tetragonal KScRu₂O₆ [#123], 6 GPa / rSCAN / DOS within ~0.2 eV of EF: 0.538 states/eV per atom
orthorhombic Y₃GaO₆ [#36], (001) biaxial strain, ε∥ = +2%, ε⊥ = 0 / PET-MAD-S 1.6 (machine-learned potential) / strain energy per atom: 10.11 meV atom⁻¹ / mean biaxial stress (tension positive): 5.774 GPa
monoclinic Cu₂GeSe₃ [#9] / AM05 (remark: doubtful: the gap is so narrow that the bands may be crossed or inverted) / calculated Eg^dir: 0.107 eV [measured: band gap = 0.81 eV (300 K, optical absorption edge)]
IrPt2Cu3 [Pmmm] / SevenNet-l3i5 (machine-learned potential) / min. optical phonon freq. at Γ (imag. as negative): 64.32 cm⁻¹
rock-salt InTe / DFT (PBEsol) / bulk modulus K: 49 GPa [measured: bulk modulus = 69.7 GPa (6-coordinate)]
HfZrInAl [P4mm] / DFT (r2SCAN) / cell parameter a: 3.054 Å / cell length c: 8.688 Å / crystal density: 8.433 g/cm³ / mean nearest-neighbor separation: 2.969 Å
cubic IrRu₇ [#225], applied [110]–[001] shear of +2.25% / vdW-DF / DOS within ~0.2 eV of EF: 1.025 states/eV per atom
rhombohedral ordered Sn₀.₃₇₅Ge₀.₃₇₅Si₀.₂₅ [#160] / optB88-vdW / calculated VBM–CBM gap: 0.00 eV
tetragonal IrCo₂Pt₂ [#85] / DFT (PBEsol) / mean atomic volume: 13.1 Å3/atom
monoclinic CuGaTeS [#9], biaxial ε∥ = -1%, (001) plane / hybrid DFT (HSE06) / calculated Eg^dir: 1.748 eV / strain energy per atom: 1.195 meV atom⁻¹ / mean biaxial stress (tension positive): -0.817 GPa
cubic Cu₃HgTe₄ [#215] / DFT-LDA / DOS within ~0.2 eV of EF: 0.527 states/eV per atom
trigonal Cd₂SnO₃ [#164] / DFT (PBEsol) / ΔEf: -1.01 eV atom⁻¹
tetragonal PbCdF₄ [#123], 5 GPa / M06-HF / calculated VBM–CBM gap: 11.77 eV
Li2CaGe [Fm-3m] / hybrid DFT (HSE06) / ΔEf: -0.46 eV atom⁻¹
monoclinic K₄TiVF₁₀ [#12] / MACE-MPA-0 (machine-learned potential) / mean atomic volume: 18.0 Å3/atom
trigonal Sr₆SbP₅ [#157] / DFT (r2SCAN) / calculated VBM–CBM gap: 0.58 eV
trigonal SnPtSSe₃ [#156], applied [0001]–[112̄0] shear of +1.5% / r²SCAN+D3(BJ) / mean nearest-neighbor separation: 2.570 Å / minimum distance from Pt to its nearest neighbors: 2.441 Å / longest center-to-vertex distance in the Pt coordination polyhedron: 2.502 Å
hexagonal VNiGe [#187], applied [0001]–[11̄00] shear of +4.5% / DFT (r2SCAN) / DOS within ~0.2 eV of EF: 0.995 states/eV per atom / average band velocity magnitude at EF: 1.912 10⁵ m/s / strain energy per atom: 6.276 meV atom⁻¹ / shear stress component: 3.522 GPa
Sr2ZrIrO6 [C2/m] / MS-B86bl / calculated VBM–CBM gap: 0.00 eV
rhombohedral MgBe₂Zn₂S₅ [#160], biaxial ε∥ = -3%, (101̄0) plane / hybrid DFT (HSE06) / cell length c: 44.57 Å / crystal density: 3.166 g/cm³ / mean nearest-neighbor separation: 2.185 Å / minimum distance from Be to its nearest neighbors: 2.049 Å / longest center-to-vertex distance in the Be coordination polyhedron: 2.268 Å / out-of-plane strain normal to (101̄0): 2.697 %
KNa3I4 [Cmmm] / DFT (PBEsol) / Hill shear modulus: 8.10 GPa / VRH-averaged elastic modulus E: 20.76 GPa / Poisson's ratio (Voigt–Reuss–Hill average): 0.282 / polycrystalline P-wave velocity: 2.714 km/s / transverse sound velocity vt of the polycrystalline aggregate: 1.496 km/s
Nb8Cr [I4/mmm] / PET-OMat-S (machine-learned potential) / min. optical phonon freq. at Γ (imag. as negative): 99.53 cm⁻¹
orthorhombic Ag₅Al₄ [#71] / DFT (r2SCAN) / longest center-to-vertex distance in the Al coordination polyhedron: 2.922 Å
tetragonal LuHfIn [#129] / MACE-MPA-0 (machine-learned potential) / ΔEf: -0.24 eV atom⁻¹